GaS in R-3m, #166, substitutional vanadium impurity at the Ga site, substituted fraction x = 1/14
functional: LDA
calculated largest energy gap near the Fermi level: 0.522 eV
calculated energy of the lowest unoccupied state relative to the highest occupied state: 0.522 eV
experiment: GaS (3-layer polytype, R-3m): band gap = 2.55 eV (film, room-temperature photoluminescence)

Zn₃Ni₂Sr in P6/mmm, #191, substitutional Mn impurity at the Ni site, substituted fraction x = 1/12
functional: r²SCAN
unit cell dimension a: 5.433 Å
c-axis lattice parameter: 3.889 Å
mean distance between the dopant and its 6 nearest neighbours: 2.589 Å
atomic volume change ΔΩ/Ω_0: 1.218 %

Cu₂MgBa(11-20) in R-3m, #166, 9.0 Å thick film
functional: r²SCAN+SOC
work function φ: 2.90 eV

ordered Ta₀.₅Nb₀.₅C in P-1, #2, neutral missing Ta atom (site 2 of 2), supercell of 32 atoms
functional: r²SCAN+D3(BJ)-ATM+SOC
D(E) averaged from about 0.4 eV below to about 0.4 eV above E_F: 0.304 states/eV per atom

Nb₂Sr₂O₇(110) in C2/m, #12, 11.2 Å thick film
functional: GGA-PBEsol
calculated lowest direct band-gap energy E_dir: 3.993 eV
experiment: bulk Nb2Sr2O7 (layered perovskite, Cmc21): band gap = 3.9 eV

Bi₂Ba₅O₂ in C2/m, #12
functional: r²SCAN+D3(BJ)-ATM
average volume per atom: 34.5 Å³/atom

ordered Si₀.₅Ge₀.₂₅Sn₀.₂₅ in I2₁2₁2₁, #24, neutral missing Ge atom, 32-atom cell, μ_i = μ_i(pure element)
functional: HSE
remark: doubtful: it includes the strain energy of another functional's geometry
formation energy E_f: 3.01 eV

InGa2As2Sb in I-4m2, (100) surface, 8.4 Å film
functional: HSE
calculated lowest direct band-gap energy E_dir: 1.247 eV